As measured, VNi2 (Immm) has a volume of 11.57 Å³/atom (diffraction). Within r2SCAN+rVV10, VNi2 in Cmcm is found to have an atomic volume of 11.1 Å³/atom. Within DFT-r2SCAN, B3 BeTe ((110) biaxial strain, ε = +2.4%) is found to have an atomic volume of 23.6 Å³/atom. Within r2SCAN+rVV10+SOC, ordered In<sub>0.8</sub>Al<sub>0.2</sub>Sb in No. 160 is found to have an atomic volume of 33.5 Å³/atom. Co4PtNi in P6/mmm (at 3 GPa) was studied in DFT-PBEsol, where its atomic volume equals 11.3 Å³/atom.